First-principles data

ZnNiP (space group I4/mmm, no. 139)
functional: PET-OMat-S (machine-learned potential)
bulk modulus B: 124 GPa

BaSrAlGe (space group Amm2)
functional: HSE06
E_form: -0.46 eV atom⁻¹

ZnTiIrGa (space group F-43m)
functional: MACE-MPA-0 (machine-learned potential)
lowest optical phonon frequency at Γ (imaginary shown as negative): 104.2 cm⁻¹

ZnAgAsO₄ (space group Cmcm, no. 63)
functional: PBEsol
average volume per atom: 12.0 Å^3/atom

CoMoN₂ (space group P6₃/mmc, no. 194)
functional: optPBE-vdW
remark: without LO-TO splitting
highest Γ-point phonon frequency: 633 cm⁻¹

AlB₄P₄Sb (space group Imm2, no. 44)
functional: PBEsol
bulk modulus B: 130 GPa

InGa₂N₃ (space group I4̄m2, no. 119), uniaxially strained by +1.5% along [001]
functional: MACE-MPA-0 (machine-learned potential)
energy difference ΔE with respect to the unstrained lattice: 1.147 meV per atom
uniaxial tensile stress (negative in compression): 1.935 GPa

KZn₂BO₃Br₂ (space group R32, no. 155)
functional: HSE06
calculated band gap Eg: 5.35 eV
experiment: optical gap = 5.93 eV (UV absorption)